Crystal & Space group & Case & Functional & Remark & Result & measured \\
\hline
InSnTe2 & P4/mmm & - & r2SCAN & - & unit-cell parameter a 4.465 Å; cell parameter along the c axis 6.284 Å; mass density 6.477 g/cm^3; average nearest-neighbour interatomic distance 3.142 Å; minimum first-shell distance around Te 3.142 Å; maximum first-shell Te–neighbour separation r_max 3.157 Å & - \\
Ti₂IrNiSi₂ (titanium iridium nickel silicide) & P2₁/m & under uniaxial strain of -0.75% in the [001] direction & r2SCAN & doubtful: the average over energy may be far from the value at the Fermi level itself, and can even change the other way & mean density of states in a window of roughly ±0.4 eV centred on EF 0.617 states/eV per atom & - \\
NaMnBi intermetallic & P4/nmm & +0.75% equibiaxial strain in (110) & r2SCAN & - & orientationally averaged effective hole mass (harmonic average) 0.249 m_e; largest local magnetic moment (spin contribution) 4.198 Bohr magnetons; ΔE vs. the undeformed cell 0.481 meV per atom; average in-plane normal stress (+ tensile, − compressive) 0.383 GPa & unstrained NaMnBi (PbFCl type, P4/nmm): ordered moment = 4.58 μB (for Mn, extrapolated to 0 K) \\
Heusler NiCo₂Ge & Fm3̄m & - & PBE & - & mean density of states in a window of roughly ±0.2 eV centred on EF 1.155 states/eV per atom; average vF 2.439 10⁵ m/s; electron spin polarization in an energy window around EF -57.13 %; largest local magnetic moment (spin contribution) 1.160 Bohr magnetons & - \\
NaLaHf₂O₆ (sodium lanthanum hafnium oxide) & P4/mmm & at p = 9 GPa & PBE & - & unit-cell parameter a 4.012 Å; cell parameter along the c axis 8.178 Å; mass density 7.756 g/cm^3; average nearest-neighbour interatomic distance 2.173 Å; minimum first-shell distance around Hf 2.002 Å; maximum first-shell Hf–neighbour separation r_max 2.087 Å & - \\
rutile HfO₂ & - & - & PBEsol & - & lowest zone-center optical phonon frequency (negative if imaginary) 96.33 cm-1; average high-frequency dielectric constant 4.724; long-wavelength index of refraction (isotropic average) 2.173; optical anisotropy Δn (ne − no) 0.134 & HfO2 (phase not stated): electronic permittivity = 4 (from refractive index squared), refractive index = 1.95 (infrared) \\
YGaN2 & P3m1 & on the lattice of InGaN2 & PBE & - & elastic constant C33 254.6 GPa; elastic constant C44 5.88 GPa; Poisson's ratio from the Hill-averaged bulk and shear moduli 0.433 & - \\
Ru₂CoPdSi₈ (ruthenium cobalt palladium silicide) & R3m & - & PET-OMat-S (machine-learned potential) & - & cell volume per atom 14.8 Å³ per atom & - \\
CuAl intermetallic & P6̄m2 & under uniaxial strain of -2.25% in the [0001] direction & LDA & without LO-TO splitting & highest phonon wavenumber at q = 0 (without LO–TO splitting) 338 cm-1 & - \\
CaF2-type CoSi₂ & - & - & PBEsol & - & mean density of states in a window of roughly ±0.2 eV centred on EF 0.339 states/eV per atom; average vF 7.527 10⁵ m/s & - \\
Ir₄Ni₂Ge₃ (iridium nickel germanide) & Amm2 & - & PET-OMat-S (machine-learned potential) & without LO-TO splitting & highest phonon wavenumber at q = 0 (without LO–TO splitting) 267 cm-1 & - \\
ordered Sc₀.₅Ga₀.₅N & R3̄m & at the lattice parameters of ScAlN₂ & PBE & - & average nearest-neighbour interatomic distance 2.141 Å; Ga-site bond length averaged over the 6 nearest neighbours 2.124 Å & - \\
K₆ZnTe₄ (potassium zinc telluride) & P6₃mc & - & GLLB-SC & - & orientationally averaged effective hole mass (harmonic average) 1.132 m_e & - \\
ferroelectric orthorhombic ZrO₂ & - & -1.5% (001) biaxial strain, out-of-plane dimension fixed & PBEsol & - & lowest zone-center optical phonon frequency (negative if imaginary) 129.0 cm-1; average high-frequency dielectric constant 5.527; long-wavelength index of refraction (isotropic average) 2.351 & unstrained ZrO2 (phase not stated): electronic permittivity = 4.8 (refractive index squared), refractive index = 2.2 (mean index) \\
Co₃Ti₃Ge₂Si & P6̄ & - & PBEsol & - & mean density of states in a window of roughly ±0.2 eV centred on EF 0.771 states/eV per atom & - \\
Mg2CdZnO4 & P4/mmm & - & PBEsol & - & cell volume per atom 10.6 Å³ per atom & - \\
Al2BN3 & P3m1 & - & B3LYP & - & computed band gap 6.35 eV & - \\
ordered Hf₀.₇₅Zr₀.₂₅SSe & P3m1 & +2.4% (0001) biaxial strain, out-of-plane dimension fixed & PBE+D3(BJ) & - & orientationally averaged effective hole mass (harmonic average) 0.673 m_e; ΔE vs. the undeformed cell 11.97 meV per atom; average in-plane normal stress (+ tensile, − compressive) 3.408 GPa & - \\
Sc₂AlN₃ (scandium aluminum nitride) & I4/mmm & - & PBE & - & cell volume per atom 10.6 Å³ per atom & - \\
LaScO3 & P3m1 & at 3 GPa & PBE & - & computed band gap 3.57 eV & LaScO3 (Pnma) at ambient pressure: band gap = 6.0 eV (onset of optical conductivity) \\
ordered Sn₀.₂₅Si₀.₇₅S₂ & Pmmm & - & MACE-MPA-0 (machine-learned potential) & - & lowest zone-center optical phonon frequency (negative if imaginary) -264.7 cm-1 & - \\
YScTa₂O₈ (yttrium scandium tantalum oxide) & I4̄ & at the lattice parameters of LaScTa₂O₈ & PBE & - & computed direct band gap 3.799 eV & - \\
VReTe₄ (vanadium rhenium telluride) & P6̄m2 & at p = 3 GPa & rVV10 & - & unit-cell parameter a 3.619 Å; cell parameter along the c axis 13.15 Å; mass density 8.323 g/cm^3; average nearest-neighbour interatomic distance 2.715 Å; V-site bond length averaged over the 6 nearest neighbours 2.710 Å & - \\
AlBN2 & R3m & - & GW (G0W0@PBE) & - & computed direct band gap 5.488 eV & - \\
V₃Re₇ intermetallic & P3m1 & - & r2SCAN & - & ΔHf 0.11 eV per atom & - \\
HfNb3Si4 & Pm & - & PBE & - & mean density of states in a window of roughly ±0.2 eV centred on EF 0.527 states/eV per atom & - \\
PbSi3C3Sn & P3m1 & +0.8% biaxial strain in the (0001) plane & r2SCAN+rVV10 & - & cell volume per atom 15.3 Å³ per atom & - \\
Sc₅InN₆ (scandium indium nitride) & C2/m & -0.8% equibiaxial strain in (001) & PBE & - & orientationally averaged effective hole mass (harmonic average) 0.512 m_e; ΔE vs. the undeformed cell 2.002 meV per atom; average in-plane normal stress (+ tensile, − compressive) -3.270 GPa & - \\
Ca2ZnN2 & I4/mmm & -1.2% uniaxial strain along [110] & optB88-vdW & - & cell volume per atom 15.8 Å³ per atom & unstrained Ca2ZnN2 (I4/mmm): volume = 16.26 Å³/atom (diffraction) \\
ordered ZnS₀.₇₅Te₀.₂₅ & P3m1 & - & PBEsol & - & arithmetic mean of the Voigt and Reuss shear moduli 29.91 GPa; isotropic Young's modulus in the Voigt–Reuss–Hill (VRH) scheme 78.31 GPa; elastic constant C11 111.0 GPa; elastic constant C12 50.10 GPa; elastic constant C13 39.74 GPa & - \\
NbWS₃Te & P6̄m2 & under uniaxial strain of -2.4% in the [112̄0] direction & vdW-DF-cx & - & mean density of states in a window of roughly ±0.4 eV centred on EF 0.380 states/eV per atom & - \\
CoPdNi & P3m1 & - & PW91 & - & net magnetic moment μ 0.93 Bohr magnetons per atom & - \\